{"compound": "InF3", "space_group": "R-3c", "method": "HSEsol", "calculated band gap [eV]": 6.21, "experiment": "band gap 8.2 eV"}
{"compound": "(110) MoTaW surface", "space_group": "Fmm2, orthorhombic", "system": "3.9 Å film", "method": "RPBE", "calculated band gap [eV]": 0.00}
{"compound": "InGaSSe", "space_group": "R3m", "method": "hybrid DFT (HSE06)", "calculated band gap [eV]": 1.56}
{"compound": "(11-20) B₂NP surface", "space_group": "P3m1, trigonal", "system": "5.8 Å film", "method": "DFT (PBE)", "calculated band gap [eV]": 0.86}
{"compound": "GaAlO3", "space_group": "R3c", "system": "(11-20) surface, 9.8 Å film", "method": "HSE06@PBE", "calculated band gap [eV]": 3.98, "experiment": "GaAlO3 (alloy, R-3c): band gap 6.45 eV (film, XPS energy-loss onset)"}
{"compound": "Se₃TeW₂", "space_group": "C2/m, monoclinic", "system": "freestanding sheet, 1 layer", "method": "HSE06@PBE", "calculated band gap [eV]": 1.97}
{"compound": "(100) alpha-Ga surface", "system": "6.8 Å film", "method": "BLYP", "calculated band gap [eV]": 0.00, "experiment": "bulk Ga (Cmce): band gap 0 eV (a metal, no gap)"}
{"compound": "In₃Te₄", "space_group": "R-3m, rhombohedral", "system": "freestanding sheet, 2 layers", "method": "DFT (PBE)", "calculated band gap [eV]": 0.00}
{"compound": "(110) MoNb surface", "space_group": "I4₁/amd, tetragonal", "system": "9.0 Å film", "method": "DFT (LDA)", "calculated band gap [eV]": 0.00}
{"compound": "SSe₃Sn₂", "space_group": "Pc, monoclinic", "system": "freestanding sheet, 1 layer", "method": "HSE06@PBE", "calculated band gap [eV]": 1.62}
{"compound": "(11-20) CoMn surface", "space_group": "P-6m2, hexagonal", "system": "7.3 Å film", "method": "DFT (PBEsol)", "remark": "doubtful", "calculated band gap [eV]": 0.00}
{"compound": "Cd₂SeTe", "space_group": "P3m1, trigonal", "method": "HSEsol", "calculated band gap [eV]": 0.91}
{"compound": "(11-20) Al₂NP surface", "space_group": "R3m, rhombohedral", "system": "3.5 Å film", "method": "PBE+D3(BJ)", "calculated band gap [eV]": 2.68}
{"compound": "Cd3ZnTe4", "space_group": "P-43m", "method": "hybrid DFT (HSE06)", "calculated band gap [eV]": 1.46}
{"compound": "(11-20) CdGeO₃ surface", "space_group": "R-3c, rhombohedral", "system": "10.6 Å film", "method": "HSE06@PBE", "remark": "doubtful: the cells may differ in a second way, such as a distortion that only some of them made, so their differences needn't come from the stated change", "calculated band gap [eV]": 2.57}
{"compound": "AsIn₃NP", "space_group": "P3m1, trigonal", "method": "DFT (PBEsol)", "calculated band gap [eV]": 0.00}